First-principles data

ordered In₀.₇₅Al₀.₂₅Sb [Pmm2]
functional: revTPSS
calculated energy gap: 0.4 eV

GaAsS₂Se₂ [Pm], in the unit cell of GaVS₂Se₂
functional: DFT (PBEsol)
calculated energy gap: 0.0 eV

Ag₂As₂SnS₆ [P-3]
functional: HSE06 hybrid DFT
calculated energy gap: 0.7 eV

SnMo₃Se₂Te₆ [Cm]
functional: r²SCAN+rVV10
calculated energy gap: 0.0 eV

PtPdGe₂ [Pmn2₁]
functional: optB88-vdW
calculated energy gap: 0.0 eV

GeSe [P63/mmc]
functional: rVV10
calculated energy gap: 0.0 eV
experiment: GeSe (orthorhombic, Pnma): band gap 1.16 eV

aluminum orthotantalate [Cmc2₁], ε_biax = +1.5% in the (001) plane
functional: HSEsol
calculated energy gap: 4.5 eV

Cs2O [R-3m], +4.5% shear strain between [0001] and [1-100]
functional: PBE0@PBE
calculated energy gap: 2.5 eV
experiment: Cs2O (R-3m): band gap 2.0 eV (n-type)

MgLaLuO₄ [I4mm], 6 GPa
functional: DFT (PBEsol)
calculated energy gap: 2.8 eV

WReTe₄ [P-6m2], in the unit cell of TiReTe₄
functional: DFT (PBE)
calculated energy gap: 0.0 eV

ScGaB2N4 [P-42m], +0.8% uniaxial strain along [110]
functional: GW (G₀W₀@PBE)
calculated energy gap: 3.4 eV

ZnCr2Se4 [Fd-3m]
functional: DFT-LDA
calculated energy gap: 0.0 eV
experiment: optical gap 1.28 eV (at room temperature, by optical measurement, on a single crystal)

ScGa₂AlO₆ [Cm]
functional: DFT-LDA
calculated energy gap: 3.4 eV

TiNbSi₂ [Immm], ε_biax = -0.5% in the (001) plane
functional: DFT (PBE)
calculated energy gap: 0.0 eV

In₆Se₅S, isolated sheet
functional: r2SCAN meta-GGA
calculated energy gap: 2.0 eV

willemite-II Si3N4 [I-43d]
functional: DFT (PBEsol)
calculated energy gap: 3.9 eV
experiment: Si3N4 (γ, spinel, Fd-3m): band gap 5.05 eV (direct)